Calculated properties

antifluorite magnesium silicide; RPA@r2SCAN; formation enthalpy -0.22 eV per atom; vs experiment: formation enthalpy -67 kJ/mol, or -0.23 eV/atom
trigonal HfZr₂Se₆ (P3̄1m, No. 162), P3̄1m site ordering, fraction of unlike pairs = 33%; r2SCAN+D3(BJ); formation enthalpy -1.57 eV per atom
Ta4Mo3Ir (Pmmm); PET-MAD-S 1.6 (machine-learned potential); formation enthalpy -0.38 eV per atom
orthorhombic CdSiAs₂ (cadmium silicon arsenide) (Ama2, No. 40); DFT (PBEsol); formation enthalpy 0.00 eV per atom; vs experiment: CdSiAs2 (I-42d): formation enthalpy -74.5 kJ/mol, or -0.193 eV/atom
monoclinic Mg₂CrTaN₄ (P2/m, No. 10); SevenNet-0 (machine-learned potential); formation enthalpy -0.92 eV per atom
orthorhombic ScTaN₂O (Fmmm, No. 69); DFT (PBEsol); formation enthalpy -1.79 eV per atom
rhombohedral Ti₈SiC₃ (R3̄m, No. 166); DFT (PBEsol); formation enthalpy -0.47 eV per atom
tetragonal AgCu₂PSe₄ (I4̄2m, No. 121); hybrid DFT (HSE06); formation enthalpy -0.26 eV per atom